Computed values

At the DFT-PBEsol level, CuAuCs6O2 in P-6m2 shows a CBM effective mass of 0.49 m0. At the DFT (LDA) level, Ni2GaAl in P4/mmm (-1% biaxial strain in the (110) plane) shows an average volume per atom of 11.4 Å^3/atom. At the DFT-PBE level, LuFe2C in P6222 shows a maximum site-projected spin moment of 1.420 μ_B. At the DFT (LDA) level, AgLiCO3 in Pm (remark: doubtful: it includes the strain energy of another functional's geometry) shows an E_f of -1.44 eV per atom. At the PET-OMAD-S (machine-learned potential) level, CdHgSTe in R3m (-1.5% biaxial strain in the (0001) plane) shows a lowest optical-branch frequency at the BZ center (negative for an imaginary mode) of 24.34 cm⁻¹. At the DFT-PBE level, GeSiO4 in Cmmm ((100) biaxial strain, ε = +0.5%) shows a lowest optical-branch frequency at the BZ center (negative for an imaginary mode) of 187.0 cm⁻¹ and a one-third of the trace of the high-frequency dielectric tensor of 3.979. At the DFT-PBE level, ZrGe2O6 in C222 shows an average volume per atom of 19.9 Å^3/atom. At the DFT-PBEsol level, Ag2ClI in P3m1 shows an average volume per atom of 29.4 Å^3/atom. At the DFT-PBEsol level, copper antimony disulfide in Pnma (-0.5% axial strain in the [001] direction) shows an average volume per atom of 20.0 Å^3/atom. As measured, unstrained CuSbS2 (Pnma) has a volume of 20.69 Å³/atom (diffraction). At the CHGNet 0.3.0 (machine-learned potential) level, CdMgSSe in P3m1 (+1.5% uniaxial strain along [1-100], other dimensions held) shows an E_strain of 0.936 meV per atom and a stress along the uniaxial loading direction (positive for tension) of 0.774 GPa. At the rVV10 level, MoPtS4 in C2/m shows an electronic DOS in a window of about ±0.2 eV centered on the Fermi energy of 0.558 states/eV per atom. According to MACE-MPA-0 (machine-learned potential), zinc silicon nitride in R3m (biaxially strained by +1.5% in the (0001) plane, cell otherwise fixed) has an E_strain of 5.878 meV per atom and a ⟨σ∥⟩ (tension positive) of 5.611 GPa. At the AM05 level, lanthanum lutetium oxide in P3m1 (uniaxial ε_[0001] = +1.6%, ε⊥ = 0) shows an E_strain of 1.547 meV per atom and a stress along the uniaxial loading direction (positive for tension) of 2.252 GPa. According to DFT-PBE, a sheet of GeSe has a lowest optical-branch frequency at the BZ center (negative for an imaginary mode) of 69.74 cm⁻¹. At the DFT-r2SCAN level, gold in Fm-3m (under 16 GPa pressure) shows an electronic DOS in a window of about ±0.2 eV centered on the Fermi energy of 0.252 states/eV per atom, an average band velocity magnitude at EF of 14.72 10⁵ m/s, a direction-averaged Drude plasma frequency of 9.607 eV and an orientationally averaged ρλ figure of merit of 7.963 10⁻¹⁶ Ω m². When Au (Fm-3m) at ambient pressure is measured, the plasma energy is 9.03 eV. According to DFT-r2SCAN, Pb3C2Ge in P3m1 (remark: doubtful: it includes the strain energy of another functional's geometry) has an E_f of 1.14 eV per atom. According to DFT-PBE, Pt2AuSn in Fm-3m has an E_f of -0.19 eV per atom. At the PBE0@PBE level, HfSi2O6 in C222 shows a calculated smallest valence-to-conduction band gap at the same k-point of 7.638 eV. At the DFT-PBEsol level, TiHfSrBaO6 in Pmm2 shows a CBM effective mass of 0.65 m0. According to CHGNet 0.3.0 (machine-learned potential), Fe2CaSrO6 in P4/mmm has an average volume per atom of 11.7 Å^3/atom. At the DFT (LDA) level, RuIrSi2 in Pmn21 (constrained to the IrNiSi2 lattice) shows an electronic DOS in a window of about ±0.2 eV centered on the Fermi energy of 0.710 states/eV per atom. At the DFT (LDA) level, Be4Se3S in P-43m (-3% biaxial strain in the (111) plane) shows an E_strain of 20.65 meV per atom and a ⟨σ∥⟩ (tension positive) of -7.415 GPa. According to PET-OMat-S (machine-learned potential), NiPd in R-3m has a ΔE relative to P4/mmm of 31.12 meV per atom. According to GFN1-xTB (tight binding), WMoSe4 in P-6m2 (-1% biaxial strain in the (0001) plane) (remark: doubtful: it relaxed to a cell whose proportions differ from the given one's by over 8%) has an average volume per atom of 19.0 Å^3/atom. At the PBE+D3(BJ) level, Ga2SiTe in P3m1 ((0001) biaxial strain, ε = +1%) shows a cell parameter a of 4.191 angstrom, a c of 6.904 angstrom, a ρ of 4.666 g/cm^3, an average distance from each atom to its closest neighbor of 2.504 angstrom, a minimum first-shell distance around Te of 2.742 angstrom and a first-shell Te bond distance (max.) of 2.860 angstrom. At the DFT-PBE level, germanium in P43212 shows an average volume per atom of 21.6 Å^3/atom. Experiment gives Ge (P43212) a volume of 20.45 Å³/atom (diffraction). According to PET-OMAD-S (machine-learned potential), SnIn3 in Cmmm ((010) biaxial strain, ε = +1.5%) (remark: doubtful: it relaxed to a cell whose proportions differ from the given one's by over 8%) has an E_strain of 0.227 meV per atom and a ⟨σ∥⟩ (tension positive) of 0.097 GPa. At the optB88-vdW level, AlB3N4 in Imm2 shows an average volume per atom of 10.2 Å^3/atom. At the DFT (LDA) level, Hg3CdSe4 in P-43m ((001) biaxial strain, ε = -0.5%) shows a lowest optical-branch frequency at the BZ center (negative for an imaginary mode) of 17.30 cm⁻¹. At the DFT-PBE level, GeZrO4 in P21/m (-2% axial strain in the [010] direction) shows a cell parameter a of 5.624 angstrom, a b of 3.641 angstrom, a c of 7.035 angstrom, a ρ of 5.352 g/cm^3, an average distance from each atom to its closest neighbor of 1.860 angstrom and a minimum first-shell distance around Zr of 1.930 angstrom. According to DFT-r2SCAN, CrInRb2F6 in Fm-3m has a maximum site-projected spin moment of 2.900 μ_B. At the DFT-PBE level, ZnMgO2 in P3m1 shows a calculated band gap Eg of 1.53 eV. In the lab, ZnMgO2 (alloy, P63mc) shows a band gap of 4.5 eV (film).